First-principles data

2H-tungsten(IV) selenide
functional: OFR2
lattice constant a: 3.292 Å
lattice constant c: 13.347 Å
experiment: a = 3.29, c = 12.95 Å (hexagonal)

triclinic WOF$_4$ (tungsten(VI) oxytetrafluoride) [No. 2]
functional: HSEsol
remark: it relaxed far from the starting structure
calculated least direct gap: 6.56 eV

hexagonal Cs$_2$W$_3$O$_9$(TeO$_3$) [No. 173]
functional: AM05
bulk modulus: 47 GPa

fluorite cadmium difluoride [No. 225]
functional: r2SCAN0
remark: without LO-TO splitting
top optical phonon: 320 cm-1
experiment: highest zone-centre phonon 315 cm⁻¹ (300 K, Raman scattering)

MnNb2O6 [Pbcn]
functional: r2SCAN
lattice constant a: 14.393 Å
lattice constant b: 5.767 Å
lattice constant c: 5.070 Å
experiment: a = 14.424, b = 5.761, c = 5.084 Å (diffraction, on the paper's own axes)

CsYHgSe3 [Cmcm]
functional: PBEsol
calculated least direct gap: 1.37 eV
experiment: band gap 2.54 eV (orthorhombic, single crystal, (001) face, measured on (001) crystal face)

K2WO4 [C2/m]
functional: HSE06+D3
calculated least direct gap: 6.52 eV

Li2In2SiSe6 [Cc]
functional: r2SCAN+rVV10
lattice constant a: 12.670 Å
lattice constant b: 7.368 Å
lattice constant c: 12.614 Å
cell angle β: 109.92 degrees
experiment: a = 12.621, b = 7.379, c = 12.58 Å (single crystal, 296 K, single-crystal diffraction, on the paper's own axes)

langasite-type strontium tantalum gallium silicate
functional: r2SCAN+D3
volume: 13.1 Å³/atom
experiment: volume 13.15 Å³/atom (diffraction)

cubic aluminum monophosphide
functional: HSE06+D3
remark: of the electrons alone, at long wavelengths
refractive index: 2.68
birefringence: 0.000
experiment: refractive index 2.99 (zinc-blende, at 500 nm)

CdI2-type stannic selenide
functional: RPBE
remark: it relaxed far from the starting structure
energy of formation: -0.30 eV/atom
experiment: formation enthalpy -125 kJ/mol (298 K)

rhombohedral Sc$_3$CrO$_6$ [No. 148]
functional: optB86b-vdW
energy of formation: -3.36 eV/atom

orthorhombic SrBi$_2$Nb$_2$O$_9$ (strontium bismuth niobium oxide) [No. 36]
functional: HSE06
highest phonon at Γ with LO-TO splitting: 904 cm⁻¹

ferroelectric lithium metatantalate [No. 161]
functional: rVV10
volume: 10.8 Å³/atom
experiment: volume 10.57 Å³/atom (293 K, diffraction)

HgTe [F-43m]
functional: OFR2
isotropic shear modulus: 13.3 GPa
isotropic Young's modulus: 36.0 GPa
isotropic Poisson's ratio: 0.358
elastic constant C11: 52.0 GPa
elastic constant C12: 37.4 GPa
elastic constant C13: 37.4 GPa
experiment: shear modulus 14.7 GPa, Young's modulus 39.4 GPa (290 K, Hill average from single-crystal stiffnesses), Poisson's ratio 0.344 (isotropic average of measured elastic constants), C11 53.61 GPa (single crystal, 298 K), C12 38.1 GPa (zincblende, 290 K)

pyrite-type ruthenium oxide
functional: revPBE
bulk modulus: 265 GPa
experiment: bulk modulus 399 GPa (cubic Pa-3)

orthorhombic NaBaP$_3$O$_9$ [No. 19]
functional: r2SCAN+rVV10
energy of formation: -2.66 eV/atom

monoclinic CaB$_3$O$_3$(OH)$_5$·4H$_2$O [No. 14]
functional: optB86b-vdW
remark: it relaxed far from the starting structure
energy of formation: -1.61 eV/atom

cubic Yb (ytterbium) [No. 225]
functional: revPBE+D3
lattice constant a: 5.094 Å
experiment: a = 5.46 Å (fcc, 298 K)

cubic UO (uranium(II) oxide) [No. 225]
functional: PBE0
net moment: 1.07 μB/atom

monoclinic RbInS$_2$ [No. 15]
functional: optB86b-vdW
calculated band gap: 2.13 eV

stibiocolumbite (NbSbO$_4$)
functional: r2SCAN, corrected for spin-orbit coupling
energy of formation: -2.30 eV/atom

cubic perovskite rubidium calcium trifluoride
functional: vdW-DF2
isotropic shear modulus: 27.9 GPa
isotropic Young's modulus: 70.7 GPa
isotropic Poisson's ratio: 0.268
elastic constant C11: 109 GPa
elastic constant C12: 21.8 GPa
elastic constant C13: 21.8 GPa
experiment: shear modulus 27.28 GPa (cubic perovskite, 298 K, Hill average of measured single-crystal elastic constants, ultrasonic pulse), Poisson's ratio 0.27 (cubic perovskite, 298 K, Hill average of measured single-crystal elastic constants, ultrasonic pulse)

B11 TiAu
functional: SCAN
volume: 16.5 Å³/atom
experiment: TiAu (Pm-3m): volume 17.23 Å³/atom (diffraction)